Simulation summary

Compound & Symmetry & System & Functional & Result & observed \\
\hline
trigonal ScInN₂ & P3m1 & - & hybrid DFT (HSE06) & computed E_gap 2.4 eV & - \\
trigonal ZrHfS₃Se & P3m1 & +2% [0001] uniaxial strain & HSE06@PBE & computed direct band gap 2.280 eV & - \\
tetragonal TaAs & I4₁md & - & BLYP & G_Hill 76.07 GPa; Young's modulus (Voigt–Reuss–Hill average) 195.2 GPa; stiffness matrix element C11 246.1 GPa; stiffness matrix element C12 126.4 GPa; stiffness matrix element C13 103.1 GPa; stiffness matrix element C33 204.3 GPa & - \\
cubic perovskite CaCsBr₃ & - & - & DFT (LDA) & hole effective mass (harmonic mean over directions) 1.316 m₀ & - \\
rhombohedral AlSb & R3̄m & P = 8 GPa & DFT (r2SCAN) & density of electronic states g(E) within roughly 0.2 eV on either side of the Fermi level 0.459 states/eV per atom; average band velocity magnitude at EF 15.55 10⁵ m/s & - \\
orthorhombic ZnMgO₂ & Pmn2₁ & - & WC & formation energy from the elements -2.1 eV atom⁻¹ & - \\
α-AlH₃ & - & under biaxial strain of -2.4% in the (0001) plane & GW (G0W0@PBE) & computed direct band gap 4.466 eV & unstrained AlH3 (R-3c): optical gap = 3.72 eV (powder, UV-vis diffuse reflectance absorption edge) \\
InBiSe₂Te & - & 2D slab, under an in-plane biaxial strain of +1% & DFT (PBEsol) & computed E_gap 0.9 eV & - \\